Compound	Symmetry	System	Functional	Remark	Result	experiment
gas-phase dissociative ionization e⁻ + SH(NEt2) → SH⁺ + NEt2 + 2 e⁻	-	-	r2SCAN-D4//ωB97X-D3(BJ)	not checked against measurements	0 K thermochemical threshold energy 12.61 eV	-
gas-phase reaction MoO2F2 → MoO2F + F	-	-	ωB97M(2)//PBE0-D3(BJ)	-	bond dissociation enthalpy (BDE) at 298 K 545.2 kJ/mol	-
interstitially O-doped (101)[010] STGB in theta-phase CuAl$_{2}$	-	with 1.08 solute atoms per square nanometre	PBEsol + Landauer transport	the same calculation in r2SCAN missed its lab check on pure metals' clean boundaries; a lower structure of the clean boundary exists	solute contribution to the specific grain boundary resistance 0.051 fΩ m²; RA 0.690 fΩ m²; average electron reflection coefficient 41.1 %; ballistic Landauer conductance per unit area 0.5956 ×10¹⁵ S/m²	-
the aqueous half-reaction [Ru(C2H8N2)(H2O)4]³⁺ + e⁻ ⇌ [Ru(C2H8N2)(H2O)4]²⁺	-	ligand, in any protonation state: ethylenediamine	r2SCAN-D4/SMD//B3LYP-D4 with 12 explicit outer waters	the method's mean absolute error on like measurements is 0.30 V	standard reduction potential vs. SHE -0.34 V	-
AlCl3 adsorbed on bare Ir(111)	-	coverage 0.98 per nm², intact	RPA@PBEsol//r2SCAN+rVV10	not checked against measurements; counts from the monomer, though the vapour can be largely dimers	adsorption energy (negative if bound) -1.74 eV	-
InP (indium monophosphide)	-	indium-site cadmium (Cd$_{In}$), net charge -1 e	r²SCAN	-	Cd off-site displacement Δr 0.00 Å	-
α-quartz silicon(IV) oxide	-	germanium–nitrogen defect pair (Ge$_{Si}$–N$_{O}$), charge +1, spin 1, about C1 symmetry, nucleus: Ge with 3 O at 1.70 to 1.71 Å and 1 N at 1.90 Å, part of the defect, 1.9 Å from the atom with the most spin	HSE06	the isotropic part lacks core polarization	germanium-73 hyperfine tensor eigenvalue closest to zero 9.11 MHz; ⁷³Ge principal hyperfine coupling constant of intermediate magnitude 9.39 MHz; principal ⁷³Ge HFCC of greatest magnitude 10.4 MHz	-
bare Ru(0001)	-	reaction Mo(MeCp)(CO)2(NO) → Mo(MeCp)(CO)2* + NO* (Mo(MeCp)(CO)2(NO) = dicarbonyl(methylcyclopentadienyl)(nitrosyl)molybdenum), 1.01 nm² cell, gas at 10 Pa	transition-state theory on r2SCAN+rVV10	this method missed its lab check on sticking probabilities; with estimated vibrations	log10 of the attempt frequency for reaction from the adsorbed state in s⁻¹ at 250 °C 13.6; log10 of the forward rate constant from the adsorbed state (s⁻¹) at 250 °C 7.2	-
Mo(110)/m-HfO$_{2}$(010)/Mo(110) stack with an interstitial O	-	interface 1, 1.5 Å from the electrode's surface plane, 9.4×10¹³ /cm²	r²SCAN	one site in one model	number of electrons transferred from the defect to the electrode (Bader) -0.95; d$_{min}$ of the O atom (bond to Hf) 2.1 Å; Q$_{Bader}$(O) -1.35 e	-
gaseous TaH2	-	name: tantalum dihydride	r2SCAN-D4//ωB97X-D3(BJ)	not checked against measurements; a ground state's spin is unsure	vertical IE 7.59 eV; adiabatic IE 7.48 eV; adiabatic electron affinity (EA_a) 0.77 eV	-
Pt$_{7}$Li	Fm$\bar{3}$m, cubic	-	PBEsol	-	length of lattice vector a 7.7536 Å	a = 7.725 Å (diffraction)
amorphous In-Ga-Zn oxide (In:Ga:Zn = 2:1:1)	-	O atom (bonded to 2 In, 2 Ga and 1 Zn at 1.97 to 2.45 Å), defect-free, quenched sample 4	r2SCAN with semicore states	such values missed their lab check; a learned potential made the glass; the sign means little, as η is near 1	¹⁷O quadrupole coupling constant (C_Q) 2.82 MHz	-
non-crystalline InGaZnO$_{4}$	-	O atom (neighbours Ga at 1.82 Å (which has 4 O), In at 2.10 Å (4 O), In at 2.11 Å (6 O)), defect-free, melt-quenched sample 7	r²SCAN	not checked against measurements; a learned potential made the glass	O 1s XPS binding energy shift (initial-state approximation) referenced to the mean of all O sites in the defect-free film -0.34 eV	-
gaseous HfOCl2⁺	-	doublet, cation of: dichlorooxohafnium	ωB97X-D3(BJ)	-	Hf-O internuclear distance 1.925 Å; center–ligand internuclear distance R(Hf–Cl) 2.256 Å; angle between two Hf–Cl bonds 114 °; Cl-Hf-O bond angle 108 °	-
single Mg atom adsorbed on a suspended 2H-WSe$_{2}$ monolayer	-	-	HSE06	such sites, shapes and spins missed their lab check	total magnetic moment (spin only) in charge state +1 1 μB; d$_{NN}$(Mg–Se), q = +1 2.75 Å; Mg atom height h relative to the outer atomic plane of the sheet at charge +1 1.95 Å; Mg Bader charge, charge state +1 1.03 e; total magnetic moment (spin only) in charge state 0 0.0 μB; d$_{NN}$(Mg–Se), q = 0 3.58 Å	-
clean β-Si$_{3}$N$_{4}$(10$\bar{1}$0) surface	-	etch step SF4(g) → F (on 1 Si) + SF3 (on 2 N), with the surface's N-Si and N-Si parted (SF4 breaking its S-F bond), 1.32 nm² surface cell	RPBE//r2SCAN+rVV10	not checked against measurements	reaction energy ΔE$_{r}$ (product relative to isolated reactants) -3.23 eV	-